First-principles data

Task: estimate the SCAN result for SnSe in F4̄3m (remark: doubtful: it includes the strain energy of another functional's geometry).
Answer: relative energy E_rel (reference: Pnma structure) 312.2 meV atom⁻¹

In the lab, SiO2 (P42/mnm) shows an optical gap of 8.75 eV (single crystal, 290 K, optical absorption threshold).
Task: estimate the GW (G0W0 from PBE) result for beta-quartz SiO₂.
Answer: calculated direct band gap 8.791 eV